{"formula": "CoSBr", "sg": "C2/m, monoclinic", "xc": "HSE06", "calculated bandgap [eV]": 1.98}
{"formula": "Bi3CoMn2S6", "sg": "C2/m, monoclinic", "xc": "PBEsol", "ρ [g cm⁻³]": 6.935, "average nearest-neighbor distance ⟨d_NN⟩ [Å]": 2.396, "length of lattice vector a [Å]": 5.848, "b-axis lattice constant [Å]": 10.13, "unit-cell parameter c [Å]": 8.215, "β angle of the conventional unit cell [°]": 103.5}
{"formula": "Sr2CuGaO3S", "sg": "P4/nmm", "case": "(100) surface, 7.7 Å film", "xc": "PBEsol", "calculated direct band gap [eV]": 0.204, "expt.": "bulk Sr2CuGaO3S (P4/nmm): band gap 2.43 eV (powder, diffuse reflectance)"}
{"formula": "GaCu3Ta2", "sg": "P2/m, monoclinic", "xc": "PBEsol", "remark": "doubtful: it relaxed to a cell whose proportions differ from the given one's by over 8%", "atomic volume [A^3/atom]": 14.2}
{"formula": "SrScP", "case": "(100) film, about 10 Å thick (on the ordered crystal's own axes)", "xc": "EV93", "calculated bandgap [eV]": 0.00}
{"formula": "TaS2 (tantalum(IV) sulfide)", "sg": "R-3m, rhombohedral", "case": "Ta-site Mo, substitution level 1/8", "xc": "rev-vdW-DF2", "remark": "doubtful: it includes the strain energy of another functional's geometry", "substitution energy E_sub [eV]": 1.41}
{"formula": "LaAu2Ag2", "sg": "I4/mmm", "case": "(100) surface, 10.0 Å film", "xc": "r2SCAN+SOC", "work function [eV]": 3.54}
{"formula": "Co2ZrP2 (11-20)", "sg": "P-3m1, trigonal", "case": "7.3-Å-thick slab", "xc": "r²SCAN", "surface energy γ [J m-2]": 2.04}